{"formula": "BaMgB12", "sg": "Fm-3m", "xc": "r2SCAN", "⟨q_Bader⟩(Ba) [e]": 1.43, "⟨q_Bader⟩(Mg) [e]": 1.77, "⟨q_Bader⟩(B) [e]": -0.27}
{"formula": "ZrNi15Sb4", "sg": "P4/mmm", "xc": "r2SCAN", "E_form [eV atom⁻¹]": -0.15}
{"formula": "Ag2MnV2Te6", "sg": "C2/m", "xc": "r2SCAN+rVV10", "net magnetic moment μ [μ_B/atom]": 0.67}
{"formula": "chalcopyrite ZnSiP2", "sg": "I-42d", "xc": "r2SCAN + spin-orbit coupling", "spin-orbit-induced spin splitting in the valence band [meV]": 0.00, "spin-splitting parameter α of the valence band [eV Å]": 0.06, "CB spin splitting [meV]": 0.00}
{"formula": "Sr4SnSe5", "sg": "I4", "xc": "r2SCAN+rVV10 shifted to the HSE06 gap", "calculated absorption edge offset above E_g [eV]": 0.05, "photon energy at which the direct absorption coefficient reaches 10 μm⁻¹ [eV]": 2.53, "absorption coefficient at 589 nm from direct transitions [per μm]": 0.00, "ideal solar cell efficiency η (thickness L = 0.5 μm, direct absorption) [%]": 11.7}
{"formula": "BaPdSi4", "sg": "C2/m", "xc": "r2SCAN", "imaginary part of the dielectric constant due to interband transitions at 3 eV": 15, "imaginary part of the dielectric constant due to interband transitions at 5 eV": 9.1}
{"formula": "AgSnSb2Te4", "sg": "P2/m", "xc": "r2SCAN+rVV10", "imaginary part of the dielectric constant due to interband transitions at 0.5 eV": 28, "imaginary part of the dielectric constant due to interband transitions at 0.75 eV": 29, "imaginary part of the dielectric constant due to interband transitions at 1 eV": 49, "imaginary part of the dielectric constant due to interband transitions at 1.25 eV": 65, "imaginary part of the dielectric constant due to interband transitions at 1.5 eV": 52, "imaginary part of the dielectric constant due to interband transitions at 2 eV": 38}
{"formula": "magnesium telluride", "sg": "I4/m", "xc": "r2SCAN+rVV10", "remark": "elastically unstable", "ρ [g/cm^3]": 3.23, "experiment": "MgTe (wurtzite, P63mc): density = 3.85 g/cm³"}
{"formula": "Ti5TaC3", "sg": "C2/m", "xc": "r2SCAN", "mean Ti Bader volume [Å^3]": 11.3, "mean Ta Bader volume [Å^3]": 20.1, "mean C Bader volume [Å^3]": 14.3}
{"formula": "BaTmAgSe3", "sg": "Cmcm", "xc": "r2SCAN+rVV10", "E_form [eV atom⁻¹]": -1.80}
{"formula": "vanadium(III) phosphate", "sg": "Pnma", "xc": "r2SCAN+U", "net magnetic moment μ [μ_B/atom]": 0.00}
{"formula": "Cs3RbTl2F9", "sg": "P-3m1", "xc": "r2SCAN", "mean Cs Bader volume [Å^3]": 37.3, "mean Rb Bader volume [Å^3]": 23.2, "mean Tl Bader volume [Å^3]": 17.1, "mean F Bader volume [Å^3]": 17.1}
{"formula": "SmSF", "sg": "P4/nmm", "xc": "GW (G₀W₀@r2SCAN)", "remark": "4f levels left out", "calculated electronic band gap [eV]": 2.88, "experiment": "band gap = 2.53 eV (optical absorption edge)"}
{"formula": "HfTa2N4", "sg": "Cmcm", "xc": "HSE06", "calculated E_g (with SOC) [eV]": 0.00}
{"formula": "TbHI2", "sg": "R3m", "xc": "r2SCAN+rVV10", "electron band mass [mₑ]": 0.79}
{"formula": "Bi2ZnS4", "sg": "C2/m", "xc": "r2SCAN", "energy offset between the first and second valence bands [eV]": 0.03}
{"formula": "Y4Ni2In5", "sg": "P2/m", "xc": "r2SCAN", "unscreened plasma energy of the conduction electrons [eV]": 3.92, "lowest bare plasma energy over all polarisations [eV]": 2.90, "lowest plasmon energy [eV]": 12.79, "quasi-static Q_LSPR (−ε_1/ε_2) at 633 nm": 0.25, "opaque-surface solar absorptance α_sol [%]": 39, "T_vis of a 10 nm film [%]": 30}
{"formula": "TlPbInF6", "sg": "Imma", "xc": "r2SCAN", "electric field gradient V_zz at Tl [×10²¹ V/m²]": 4.10, "EFG asymmetry parameter η at the Tl site": 0.27, "electric field gradient V_zz at Pb [×10²¹ V/m²]": -21.9, "EFG asymmetry parameter η at the Pb site": 0.74, "electric field gradient V_zz at In [×10²¹ V/m²]": 13.7, "EFG asymmetry parameter η at the In site": 0.08}
{"formula": "TaMnB3", "sg": "Cmcm", "xc": "r2SCAN", "electron occupation of the 5d subshell per tantalum atom": 4.0, "occupied Ta 5d band center relative to the Fermi level [eV]": -5.05, "electron occupation of the 3d subshell per manganese atom": 5.8, "occupied Mn 3d band center relative to the Fermi level [eV]": -2.80, "electron occupation of the 2p subshell per boron atom": 2.6, "occupied B 2p band center relative to the Fermi level [eV]": -6.11}
{"formula": "SrAgAs", "sg": "I41md", "xc": "r2SCAN+rVV10", "imaginary part of the dielectric constant due to interband transitions at 0.5 eV": 1.1, "imaginary part of the dielectric constant due to interband transitions at 0.75 eV": 1.6, "imaginary part of the dielectric constant due to interband transitions at 1 eV": 2.5, "imaginary part of the dielectric constant due to interband transitions at 1.25 eV": 3.3, "imaginary part of the dielectric constant due to interband transitions at 1.5 eV": 5.2, "imaginary part of the dielectric constant due to interband transitions at 2 eV": 13}
{"formula": "BaAu2VSe4", "sg": "I222", "xc": "r2SCAN+rVV10", "magnitude of m_s(V) with SOC [Bohr magnetons]": 1.09}
{"formula": "TiPdCuAu", "sg": "I-4m2", "xc": "r2SCAN", "average interband contribution to Im(ε) in the 800–2500 nm range": 25}
{"formula": "TiNbC", "sg": "R-3m", "xc": "r2SCAN", "Ti 3d partial density of states at the Fermi level per eV per Ti atom": 0.76, "Nb 4d partial density of states at the Fermi level per eV per Nb atom": 0.65, "C 2p partial density of states at the Fermi level per eV per C atom": 0.094}
{"formula": "Ca3CoO6", "sg": "C2", "xc": "r2SCAN+U", "conduction-band effective mass along b [mₑ]": 5.2, "electron m* at 9° relative to the a axis [mₑ]": 21, "electron effective mass along a direction 9° from the reciprocal axis c* [mₑ]": 38}